DFT results

monoclinic AsCuLi2S4 (Pc) was studied in r2SCAN, where its V/N equals 19.6 Å³/atom.

orthorhombic CoIr2Mo (Ama2) was studied in TM (remark: doubtful: it includes the strain energy of another functional's geometry), where its ΔH_f equals -0.22 eV atom⁻¹.

Within mBJ, trigonal AlO8RbSe2 (P-3m1) is found to have a m_e* of 0.61 m₀.

Within SCC-DFTB+LJ (tight binding), monoclinic C10H18 (P21/c) (pressure: 2 GPa) is found to have a m_e* of 1.81 m₀.

Within HSE12s, orthorhombic Mo2Se8VZr (Pmm2) is found to have a net magnetic moment μ of 0.11 μB per atom.

Within PBE0-1/3, SrBiFeNbO6 (R3) is found to have a net magnetic moment μ of 0.40 μB per atom.

Within HSE12s, Fe13Ge3 (Pm-3m) (+1.5% uniaxial strain along [111]) is found to have a net magnetic moment μ of 2.35 μB per atom.

monoclinic Ag2NiO4Pb (P2/m) (using the Na2NiPbO4 cell parameters) was studied in PBEsol, where its net magnetic moment μ equals 0.22 μB per atom.

Within PBEsol, monoclinic IrSn2 (C2/m) is found to have a V/N of 20.4 Å³/atom. In experiments on IrSn2 (Fm-3m), the volume is 21.22 Å³/atom (diffraction).

Within SCAN, trigonal GeMgO6Te (P312) (remark: doubtful) is found to have a hole conductivity effective mass (directional harmonic mean) of 2.960 m₀.

TiVRh (P2/c) (at 5 GPa) was studied in PET-MAD-S 1.6 (machine-learned potential), where its V/N equals 14.0 Å³/atom.

Within optB88-vdW, orthorhombic B4V (Immm) is found to have a ΔH_f of -0.30 eV atom⁻¹.